Computed values

DFT-r2SCAN predicts that Br<sub>C</sub> in hexagonal vanadium gallium carbide (V<sub>2</sub>GaC) [P6<sub>3</sub>/mmc, #194] (substituted fraction x = 1/8) has an a of 2.958 Å, a c-axis lattice parameter of 13.10 Å, an average distance from the impurity site to the 6 nearest atoms of 2.400 Å and a relative variation of the volume per atom of 5.323 %.
MACE-MPA-0 (machine-learned potential) gives In<sub>Ag</sub> in tetragonal intermetallic Au<sub>4</sub>Ag [I4/mmm, #139] (substituted fraction x = 1/5) an energy of substitution of -0.31 eV.
DFT (LDA) gives As<sub>S</sub> (site 7 of 10) in triclinic tantalum sulfide (Ta<sub>3</sub>S<sub>5</sub>) [P1, #1] (substituted fraction x = 1/20) (remark: doubtful: it includes the strain energy of another functional's geometry) an energy of substitution of 2.30 eV.
DFT (LDA) predicts that the (110) facet of orthorhombic cesium antimonide (Cs<sub>2</sub>Sb) [Pnma, #62] (d<sub>slab</sub> = 8.8 Å) (remark: doubtful: it includes the strain energy of another functional's geometry) has a surface energy per unit area of 0.32 J m⁻².
SevenNet-l3i5 (machine-learned potential) gives Ge3Sn3Pb2 [C2] a Hill-averaged shear modulus G<sub>H</sub> of 7.58 GPa, a VRH-averaged elastic modulus E of 21.38 GPa, a maximum phonon frequency at Γ (simulation cell) of 206.1 1/cm, a Hill-averaged Poisson ratio of 0.410, a polycrystalline P-wave velocity of 2.842 km s⁻¹ and a polycrystalline transverse sound velocity of 1.108 km s⁻¹.
r2SCAN+D3(BJ) gives monoclinic InTeI [C2/m, #12] a calculated maximum gap around the Fermi energy of 1.420 eV and a calculated energy separation between the highest filled and lowest empty states of 1.420 eV.
DFT-HSE06 gives the (11-20) surface of NaZr2AsTe2 [R-3m] (5.9 Å film) a calculated band gap E<sub>g</sub> of 0.00 eV.
DFT-r2SCAN gives rhombohedral Ga<sub>4</sub>Al<sub>2</sub>N<sub>3</sub>P<sub>3</sub> [R3, #146] an a of 6.035 Å and a c-axis lattice parameter of 17.44 Å.
DFT-r2SCAN predicts that tetragonal Cs<sub>3</sub>Ag<sub>2</sub>Cl<sub>3</sub>Br<sub>2</sub> [I4/mmm, #139] has a mean atomic volume of 37.2 Å^3/atom.
rev-vdW-DF2 predicts that Ag3In4Sn [P3m1] (remark: doubtful) has an electronic density of states near the Fermi level (within about 0.4 eV) of 0.376 states/eV per atom.
DFT-r2SCAN gives a tetragonal intermetallic PtCu<sub>2</sub>(001) slab [I4<sub>1</sub>/amd, #141] (d<sub>slab</sub> = 16.7 Å) an average nearest-neighbor distance of 2.586 Å, a separation of the film's two opposite outermost atomic planes of 14.81 Å and a minimum distance between any two atoms of 2.569 Å.
r2SCAN-L gives orthorhombic cesium palladium gold oxide (Cs<sub>2</sub>PdAuO<sub>4</sub>) [Amm2, #38] an electronic density of states near the Fermi level (within about 0.4 eV) of 0.562 states/eV per atom.
DFT-HSE06 gives the (100) surface of YNiP2 [I-4m2] (3.8 Å film) an electronic density of states near the Fermi level (within about 0.2 eV) of 0.297 states/eV per atom.
DFT-HSE06 gives the (010) surface of Sr3Au4Al2 [C2/m] (9.1 Å film) a calculated band gap E<sub>g</sub> of 0.00 eV.
DFT-HSE06 gives Se<sub>Ga</sub><sup>×</sup> in monoclinic Y<sub>4</sub>GaTeSe<sub>2</sub> [P2/m, #10] (32-atom cell, chemical potentials of the pure elements) (remark: doubtful: it includes the strain energy of another functional's geometry) an energy of formation of -2.54 eV.
DFT-r2SCAN gives F<sub>O</sub> (4-fold site) in rhombohedral iridium nickel silver oxide (IrNi<sub>2</sub>AgO<sub>6</sub>) [R3, #146] (substituted fraction x = 1/24) (remark: doubtful) an energy of substitution of -1.50 eV.
mBEEF predicts that Bi<sub>As</sub> in monoclinic LiFeAs<sub>2</sub>O<sub>7</sub> [C2, #5] (substituted fraction x = 1/6) (remark: doubtful: it includes the strain energy of another functional's geometry) has an energy of substitution of 3.50 eV.
PET-OMAD-S (machine-learned potential) gives Zr<sub>Sb</sub><sup>×</sup> in monoclinic zirconium aluminum tin antimonide (Zr<sub>10</sub>AlSnSb<sub>4</sub>) [C2, #5] (32-atom cell, chemical potentials of the pure elements) an energy of formation of 2.83 eV.
rVV10 predicts that a sheet of monoclinic Ga<sub>6</sub>Te<sub>5</sub>Se [Cm, #8] (2 monolayers) has a calculated smallest direct gap of 1.000 eV.
DFT-PBEsol predicts that the (100) facet of tetragonal beryllium cadmium sulfide (BeCd<sub>3</sub>S<sub>4</sub>) [I-42m, #121] (d<sub>slab</sub> = 8.4 Å) has an electron affinity (EA) of 5.37 eV.
DFT-r2SCAN gives Na<sub>Sn</sub><sup>×</sup> in rhombohedral sodium manganese tin bromide (Na<sub>2</sub>MnSnBr<sub>6</sub>) [R3, #146] (40-atom simulation cell) an average outward displacement of the defect's nearest neighbors of 0.011 Å and a maximum host-atom displacement Δr<sub>max</sub> of 0.132 Å.
DFT-HSE06 gives the (10-10) facet of hexagonal tantalum rhenium silicide (TaReSi) [P-62m, #189] (d<sub>slab</sub> = 11.8 Å) a workfunction of 4.69 eV.
DFT (LDA) predicts that the (110) surface of NaPbIrH6 [F-43m] (10.4 Å film) has an electron affinity (EA) of 3.07 eV.
Measurements on undoped BaHgSe2 (Pmc21) find a band gap of 1.56 eV (optical diffuse reflectance spectroscopy). DD-PBE0 gives Cd<sub>Hg</sub> (3-fold site) in orthorhombic barium mercury selenide (BaHgSe<sub>2</sub>) [Pmc2<sub>1</sub>, #26] (25% Cd doping) a calculated maximum gap around the Fermi energy of 1.796 eV and a calculated energy separation between the highest filled and lowest empty states of 1.796 eV.
DFT-r2SCAN predicts that an orthorhombic ordered AlP<sub>0.4</sub>As<sub>0.2</sub>Sb<sub>0.4</sub>(100) slab [Imm2, #44] (d<sub>slab</sub> = 6.1 Å) has a surface energy per unit area of 0.82 J m⁻².
DFT-PBEsol predicts that tetragonal intermetallic Ti<sub>3</sub>Ru<sub>2</sub>Cu [P4/mmm, #123] has an electronic density of states near the Fermi level (within about 0.4 eV) of 0.674 states/eV per atom.
DFT-r2SCAN predicts that tetragonal intermetallic La<sub>4</sub>YAu<sub>5</sub> [P4/mmm, #123] has an electronic density of states near the Fermi level (within about 0.2 eV) of 0.750 states/eV per atom.
DFT-r2SCAN gives V<sub>Ge</sub><sup>×</sup> in monoclinic KLaGeS<sub>4</sub> [P2<sub>1</sub>, #4] (28-atom simulation cell) an average outward displacement of the defect's nearest neighbors of -0.372 Å and a maximum host-atom displacement Δr<sub>max</sub> of 1.397 Å.
r2SCAN+rVV10 gives the (11-20) surface of MnPbTeO6 [P312] (7.7 Å film) (remark: not the ground state) a net magnetic moment μ of 0.33 μB per atom.
DFT-HSE06 gives a trigonal intermetallic Co<sub>2</sub>Ag<sub>3</sub>Cu(11-20) slab [P3m1, #156] (d<sub>slab</sub> = 5.4 Å) a workfunction of 4.09 eV.
DFT-PBEsol predicts that a tetragonal intermetallic FeCoNi(110) slab [P4/mmm, #123] (d<sub>slab</sub> = 3.5 Å) has a surface energy per unit area of 2.70 J m⁻².
r2SCAN+SOC gives a monoclinic ordered Hg<sub>0.5</sub>Zn<sub>0.5</sub>S(010) slab [Cm, #8] (d<sub>slab</sub> = 7.9 Å) (remark: doubtful: it includes the strain energy of another functional's geometry) a surface energy per unit area of 0.34 J m⁻².